[DFT-PBEsol] nickel titanate (NiTiO3) (R32), under biaxial strain of -3% in the (0001) plane (remark: not the ground state): mean atomic volume = 9.5 Å³/atom [experiment: unstrained NiTiO3 (R-3): volume 10.08 Å³/atom (diffraction)]
[rev-vdW-DF2] ReW3S4Te4 (Pm): mean atomic volume = 21.8 Å³/atom
[PET-OMat-S (machine-learned potential)] Nb3V3Fe2 (C2/m) (remark: without LO-TO splitting): top zone-centre optical mode = 307 cm⁻¹
[SevenNet-0 (machine-learned potential)] CaBi2TiO6 (R3): VRH shear modulus G = 29.13 GPa, aggregate Young's modulus Y (VRH) = 77.09 GPa, C11 = 147.7 GPa, C12 = 94.43 GPa, C13 = 34.74 GPa, C33 = 85.65 GPa